alpha′-InAg<sub>3</sub> (Pm-3m), +3.6% shear deformation between [110] and [001] | PBEsol | electronic DOS in a window of about ±0.2 eV centered on the Fermi energy 0.295 states/eV per atom | mean Fermi velocity ⟨v<sub>F</sub>⟩ 12.15 10⁵ m/s | shear stress 1.079 GPa
YGeS (P4/nmm) | rev-vdW-DF2+U+SOC | electronic DOS in a window of about ±0.2 eV centered on the Fermi energy 0.338 states/eV per atom
RuGe<sub>2</sub> (C2/m) | WC | electronic DOS in a window of about ±0.2 eV centered on the Fermi energy 0.240 states/eV per atom
Au<sub>2</sub>CuSb<sub>2</sub>Sn (R3m) | r2SCAN (remark: doubtful: it relaxed to a cell whose proportions differ from the given one's by over 8%) | electronic DOS in a window of about ±0.2 eV centered on the Fermi energy 0.398 states/eV per atom
Zn<sub>2</sub>Cu<sub>2</sub>MgSr (P-3m1) | optB88-vdW | electronic DOS in a window of about ±0.2 eV centered on the Fermi energy 0.447 states/eV per atom
rock-salt HfC (Fm-3m) | HSE06 | electronic DOS in a window of about ±0.2 eV centered on the Fermi energy 0.091 states/eV per atom
Cu<sub>2</sub>Ni<sub>3</sub>La (P6/mmm), biaxial ε<sub>∥</sub> = -1.2%, (0001) plane | MS-B86bl | electronic DOS in a window of about ±0.2 eV centered on the Fermi energy 0.593 states/eV per atom
CuAgLaSr (F-43m), lattice fixed to that of CaLaAgCu | MGGAC | electronic DOS in a window of about ±0.2 eV centered on the Fermi energy 0.707 states/eV per atom | mean Fermi velocity ⟨v<sub>F</sub>⟩ 4.350 10⁵ m/s
WNb<sub>5</sub>C<sub>3</sub> (P3m1) | r²SCAN+SOC (remark: doubtful) | electronic DOS in a window of about ±0.2 eV centered on the Fermi energy 0.363 states/eV per atom
distrontium copper trioxide (Sr<sub>2</sub>CuO<sub>3</sub>) (Immm), biaxial ε<sub>∥</sub> = +2%, (010) plane | PBEsol | electronic DOS in a window of about ±0.2 eV centered on the Fermi energy 0.122 states/eV per atom | strain energy per atom 6.937 meV atom⁻¹ | average in-plane stress (tensile positive) 3.769 GPa
PtVGe (P2<sub>1</sub>/m) | r2SCAN | electronic DOS in a window of about ±0.2 eV centered on the Fermi energy 0.491 states/eV per atom
Zn<sub>2</sub>Si (Fm-3m), biaxial ε<sub>∥</sub> = +1%, (001) plane | PBEsol | electronic DOS in a window of about ±0.2 eV centered on the Fermi energy 0.218 states/eV per atom | mean Fermi velocity ⟨v<sub>F</sub>⟩ 10.04 10⁵ m/s | strain energy per atom 1.123 meV atom⁻¹ | average in-plane stress (tensile positive) 1.050 GPa
SiGe<sub>4</sub>C (P3m1) | vdW-DF3-opt2 | electronic DOS in a window of about ±0.2 eV centered on the Fermi energy 0.088 states/eV per atom
Al3CuRuPt (Pmm2) | r2SCAN | electronic DOS in a window of about ±0.2 eV centered on the Fermi energy 0.546 states/eV per atom | free-carrier plasma energy averaged over all directions 4.255 eV | directionally averaged resistivity–mean free path product 13.54 10⁻¹⁶ Ω m²
AlCu<sub>2</sub> (Fm-3m) | HSE06 | electronic DOS in a window of about ±0.2 eV centered on the Fermi energy 0.332 states/eV per atom | mean Fermi velocity ⟨v<sub>F</sub>⟩ 12.94 10⁵ m/s
GaZn<sub>2</sub>Ti<sub>3</sub> (P4/mmm) | PBEsol | electronic DOS in a window of about ±0.2 eV centered on the Fermi energy 0.943 states/eV per atom
WNb<sub>2</sub> (I4/mmm) | HSE06 | electronic DOS in a window of about ±0.2 eV centered on the Fermi energy 0.821 states/eV per atom | mean Fermi velocity ⟨v<sub>F</sub>⟩ 6.295 10⁵ m/s
ZnNi<sub>6</sub>Mo (P4/mmm) | HSE06 (remark: doubtful: the average over energy may be far from the value at the Fermi level itself, and can even change the other way) | electronic DOS in a window of about ±0.2 eV centered on the Fermi energy 0.229 states/eV per atom
barium digermanide (BaGe<sub>2</sub>) (P-3m1) | r2SCAN | electronic DOS in a window of about ±0.2 eV centered on the Fermi energy 0.095 states/eV per atom
Ag<sub>2</sub>CaGe<sub>2</sub> (I4/mmm) | PBEsol | electronic DOS in a window of about ±0.2 eV centered on the Fermi energy 0.291 states/eV per atom | free-carrier plasma energy averaged over all directions 5.487 eV | free-carrier plasma energy in the ab plane 4.998 eV | intraband plasma frequency ω<sub>p</sub> (E ∥ c) 6.353 eV | directionally averaged resistivity–mean free path product 15.02 10⁻¹⁶ Ω m² | in-plane ρ<sub>0</sub> × λ (⊥ c) 17.82 10⁻¹⁶ Ω m²
IrRh5Ni3 (P31m) | LDA | electronic DOS in a window of about ±0.2 eV centered on the Fermi energy 1.652 states/eV per atom | spin polarisation near the Fermi level -11.51 %
PtLaMgGe<sub>2</sub> (I-4m2) | PBEsol | electronic DOS in a window of about ±0.2 eV centered on the Fermi energy 0.250 states/eV per atom | polycrystalline shear modulus in the Voigt-Reuss-Hill approximation 57.77 GPa | Young's modulus (Voigt–Reuss–Hill average) 145.8 GPa | elastic modulus C<sub>11</sub> 165.7 GPa | elastic modulus C<sub>12</sub> 64.24 GPa | elastic modulus C<sub>13</sub> 71.26 GPa
L21 AlCo<sub>2</sub>Ti | r²SCAN+SOC | electronic DOS in a window of about ±0.2 eV centered on the Fermi energy 0.296 states/eV per atom | max. atomic spin moment m<sub>s</sub> 0.809 Bohr magnetons | largest orbital moment magnitude on any atom 0.017 Bohr magnetons; vs experiment: ordered moment 0.35 μB (for Co)
Sc2Zr2CoNiZn2 (I4mm), at 8 GPa | r²SCAN+SOC (remark: doubtful: the average over energy may be far from the value at the Fermi level itself, and can even change the other way) | electronic DOS in a window of about ±0.2 eV centered on the Fermi energy 0.749 states/eV per atom